Benchmark for CdI2-type SnSe2

### Volume
| source | value | notes |
|---|---|---|
| PBE0 | 29.35 Å³/atom | calculated |
| PBEsol | 25.89 Å³/atom | calculated |
| HSE06 | 29.29 Å³/atom | calculated |
| vdW-DF-cx | 25.69 Å³/atom | calculated |
| PBE+D3 | 26.57 Å³/atom | calculated |
| LDA | 24.64 Å³/atom | calculated |
| r²SCAN+rVV10 | 26.33 Å³/atom | calculated |
| HSEsol | 26.41 Å³/atom | calculated |
| PET-OMAD-S+D3(BJ) (machine-learned potential) | 23.34 Å³/atom | calculated |
| optB88-vdW | 27.36 Å³/atom | calculated |
| r²SCAN+D3(BJ) | 26.29 Å³/atom | calculated |
| r²SCAN+D3(BJ)-ATM | 26.54 Å³/atom | calculated |
| r2SCAN | 27.79 Å³/atom | calculated |
| PBE | 30.35 Å³/atom | calculated |
| measured | 25.73 Å³/atom | diffraction |
| measured | 25.74 Å³/atom | diffraction |
| measured | 25.64 Å³/atom | diffraction |

### Electronic dielectric constant
| source | value | notes |
|---|---|---|
| r²SCAN+rVV10 and r²SCAN | 9.21 | calculated |
| r²SCAN and r²SCAN+rVV10 | 9.21 | calculated |
| r²SCAN+rVV10 with independent particles and r²SCAN+rVV10's gap | 10.22 | calculated |
| r²SCAN+rVV10 shifted to the HSE06 gap | 9.38 | calculated |
| HSE06 | 8.7 | calculated |
| r2SCAN | 9.22 | calculated |
| measured | 9.4 | along c |
| measured | 10.7 | in the basal plane |

### Direct gap
| source | value | notes |
|---|---|---|
| HSE06 | 1.57 eV | calculated |
| AK13 | 1.83 eV | calculated |
| GW (G0W0 from r²SCAN) | 1.96 eV | calculated |
| B3LYP | 1.86 eV | calculated |
| OFR2 | 1.24 eV | calculated |
| mBJ | 1.49 eV | calculated |
| vdW-DF3-opt2 | 0.64 eV | calculated |
| PBE | 0.81 eV | calculated |
| LDA+SOC | 0.58 eV | calculated |
| GW (G0W0 from LDA) | 1.23 eV | calculated |
| r2SCAN | 1.22 eV | calculated |
| GW (G0W0 from PBE) | 1.33 eV | calculated |
| PBEsol0 | 2.01 eV | calculated |
| r²SCAN0 | 2.76 eV | calculated |
| measured | 1.62 eV | smallest direct gap, CdI2 type, single crystal, 300 K, forbidden direct transitions, optical absorption edge |
| measured | 1.97 eV | smallest direct gap, CdI2 type, single crystal, 77 K, allowed direct transitions, optical absorption edge |